compound & symmetry & system & functional & result & experimental value \\
\hline
CrB-type WB & - & (111) surface & the study of adsorption in HSE06+D4 (starting from r2SCAN's structures) & HSE06+D4 adsorption energy of oxygen -0.73 eV & - \\
tetragonal Ba$_{2}$MnZn$_{2}$As$_{2}$O$_{2}$ & I4/mmm, tetragonal & (118) surface & r²SCAN & surface energy σ 0.70 J/m² & - \\
NiAs-type VP & P6$_{3}$/mmc, hexagonal & - & r²SCAN & V/N 14.0 Å3/atom & volume = 13.62 Å³/atom (diffraction) \\
tetragonal Ti$_{2}$As & I4/mmm, tetragonal & - & r²SCAN & net magnetization 0.00 μB/atom & - \\
orthorhombic ZrPd$_{6}$Au$_{5}$ & Cmmm, orthorhombic & (010) surface & r²SCAN & electron work function 4.97 eV & - \\
triclinic Ag$_{4}$Hg$_{3}$Sn$_{2}$Se$_{9}$ & P1, triclinic & - & r2SCAN+rVV10 & shear modulus G 10 GPa; Young's modulus 27 GPa & - \\
PrYMg6 & R-3m & - & r²SCAN & V/N 25.1 Å3/atom & - \\
triclinic ScTi$_{9}$N$_{9}$ & P-1, triclinic & - & r²SCAN & shear modulus G 171 GPa; Young's modulus 421 GPa & - \\
orthorhombic In$_{24}$V$_{7}$SbO$_{56}$ & Fmm2, orthorhombic & - & r²SCAN & net magnetization 0.00 μB/atom & - \\
monoclinic PtAu$_{2}$Sn$_{4}$ & C2/m, monoclinic & - & r2SCAN+rVV10 & bulk modulus 93 GPa & - \\
MoPt2-type VNi$_{2}$ & - & - & r2SCAN+rVV10 & ρ$_{calc}$ 8.47 g/cm³; decomposition energy (negative if stable) -10 meV per atom; cohesive energy per atom 5.15 eV atom⁻¹; total density of states (TDOS) at E$_{F}$ 0.81 per eV per atom & - \\
tetragonal AgMg$_{2}$AlTe$_{4}$ & I-42m, tetragonal & - & r2SCAN+rVV10 & elongation of the Wulff shape 1.02; flatness of the Wulff construction 1; area fraction of the dominant facet family in the Wulff shape 50 %; area-weighted mean surface energy from the Wulff construction 0.48 J/m²; energy of formation for a particle 5 nanometres in size -0.585 eV atom⁻¹; sphericity (Wulff construction) 0.93 & - \\
triclinic Ga$_{8}$SnSi$_{7}$O$_{28}$ & P1, triclinic & - & HSE06 & calculated band-gap energy 5.05 eV & - \\
monoclinic Sc$_{2}$Ti$_{3}$Si$_{4}$ & P2$_{1}$/c, monoclinic & (30-2) surface & r²SCAN & electron work function 3.87 eV & - \\
hexagonal Zr$_{2}$Ni$_{3}$Si & P6$_{3}$/mmc, hexagonal & (20-21) surface, spin-unpolarized & GGA-PBEsol & surface energy σ 2.28 J/m² & - \\
Ge7OsTe16 & I-4 & - & r2SCAN+rVV10 & V/N 32.8 Å3/atom & - \\